First-principles data

compound & symmetry & case & method & remark & atomic volume [Å³ per atom] & experiment \\
\hline
bcc V & - & -2% isotropic strain within the (111) plane & PBEsol & - & 12.8 & unstrained V (Im-3m): volume = 13.72 Å³/atom (diffraction) \\
PdAu6Sn & I4/mmm & - & PBEsol & - & 17.2 & - \\
hexagonal SrNiO$_3$ & No. 194 & - & r2SCAN+rVV10 & - & 11.7 & - \\
ordered Zr$_{0.75}$Hf$_{0.25}$Se$_{0.5}$Te$_{1.5}$ & No. 10 & +1.2% isotropic strain within the (010) plane & r2SCAN+rVV10 & - & 30.6 & - \\
CaCu3O4 & Cmmm & - & PBEsol & doubtful & 11.9 & - \\
Pd$_2$CdIn$_5$ & No. 38 & at p = 3 GPa & PET-OMAD-S (machine-learned potential) & - & 19.9 & - \\
PbHg$_3$Te$_4$ & No. 38 & Amm2 configuration & r2SCAN & - & 38.6 & - \\
InGaPAs & Cm & - & PET-OMat-S (machine-learned potential) & - & 25.1 & - \\
LuIn3C3 & P63/mmc & - & PET-OMat-S (machine-learned potential) & - & 16.3 & - \\
ordered Ba$_{0.5}$Ca$_{0.5}$LiBi$_2$ & No. 74 & - & PBEsol & - & 28.7 & - \\
Co$_5$AlCu & No. 107 & - & PET-OMat-S (machine-learned potential) & - & 11.3 & - \\
ordered Ge$_{0.25}$Si$_{0.75}$ & No. 115 & - & SevenNet-0 (machine-learned potential) & - & 21.1 & - \\
PuAl3 & Pm-3m & - & PBEsol & not the ground state & 18.9 & - \\
ordered Ta$_3$Ga$_{0.5}$Al$_{0.5}$ & No. 187 & - & r2SCAN & - & 17.4 & - \\
Al5InP2As4 & P3m1 & +2% uniaxial strain along [1-100] & SCAN & - & 23.0 & - \\
P & No. 205 & - & vdW-DF3-opt2 & - & 30.8 & P (Cmce): volume = 19.03 Å³/atom (293 K, diffraction) \\